Crystal & Symmetry & Case & Theory & ΔH$_f$ [eV/atom] & experiment \\
\hline
Zr$_3$TaFe$_8$ & R3m & - & r2SCAN & -0.2 & - \\
Y2SnTe & I41/amd & - & r2SCAN+rVV10 & -1.3 & - \\
OsCu$_{48}$Sn$_{15}$ & Fmm2 & - & r2SCAN & 0.1 & - \\
Cu$_3$GaS$_4$ & I$\bar{4}$2m & - & HSE06 & -0.4 & - \\
Sr$_7$Cu$_{16}$VSi$_8$Se$_{32}$ & P1 & - & r2SCANh & -0.9 & - \\
Lu$_3$Al$_5$O$_{12}$ & Ia$\bar{3}$d & - & HSE06 & -3.4 & - \\
Bi11Sc12NbO48 & C2 & - & r2SCANh & -2.2 & - \\
U2NiSb4 & P-4m2 & - & r2SCAN+rVV10 & -0.6 & - \\
Cu$_2$Ga$_2$Te$_3$Se & C2 & - & HSE06+D3 & -0.4 & - \\
Cu$_8$GeSe$_6$ & Pmn2$_1$ & - & HSE06 & -0.3 & Cu8GeSe6 (P63cm): formation enthalpy -321.4 kJ/mol (EMF with Cu4RbCl3I2 solid electrolyte) \\
Ca$_{12}$Bi$_7$GaGe$_{12}$O$_{48}$ & R$\bar{3}$ & - & r2SCANh & -2.2 & - \\
Nb$_5$Ga$_4$ & P6$_3$/mcm & - & LDA & -0.4 & - \\
AgGa3(NO2)4(NO3)16 & P1 & - & r2SCAN+rVV10 & -0.4 & - \\
CaMg30TiO32 & P4/mmm & - & r2SCAN+U & -3.0 & - \\
Rb2BaNb2O7 & C2/m & - & r2SCAN & -2.9 & - \\
CaTeO$_3$ & Pmmn & - & HSE06+D3 & -2.0 & CaTeO3 (phase not stated): formation enthalpy -1123 kJ/mol \\
ZrTa2N4 & Cmcm & - & r2SCAN & -1.4 & - \\
CaTi$_2$SnO$_6$ & Amm2 & - & r2SCAN & -3.0 & - \\
KYbSe$_2$ & R$\bar{3}$m & - & r2SCAN+rVV10 & -1.8 & - \\
HfZr3C2 & P-3m1 & no spin & r2SCAN & -0.7 & - \\
Ba$_4$Ti$_3$O$_{10}$ & Fmm2 & - & r2SCAN+rVV10 & -3.4 & - \\
Er$_3$Zn$_7$Ga$_4$ & C2/m & - & r2SCAN & -0.5 & - \\
ScNiZn & Cmcm & - & r2SCAN+rVV10 & -0.5 & - \\
TbFe2B2 & I4/mmm & - & r2SCAN & -0.3 & - \\
Ba$_3$AlO$_5$ & I4/mcm & - & r2SCAN & -2.9 & - \\
Na$_4$F$_3$ & R$\bar{3}$m & - & r2SCAN & -2.5 & - \\
Ti$_2$Ta$_2$Ni$_2$C & I$\bar{4}$m2 & - & r2SCAN & -0.5 & - \\
LaMnGe$_2$ & Cmcm & - & r2SCAN & -0.7 & - \\
InSbSe & Pnma & - & r2SCAN+rVV10 & -0.5 & - \\
DyPt8P2 & C2/m & - & r2SCAN & -0.7 & - \\
Th$_2$CI$_3$ & C2/m & - & r2SCAN+D4 & -1.2 & - \\
BiFe$_7$(PO$_4$)$_8$ & P1 & - & r2SCAN+U & -2.1 & - \\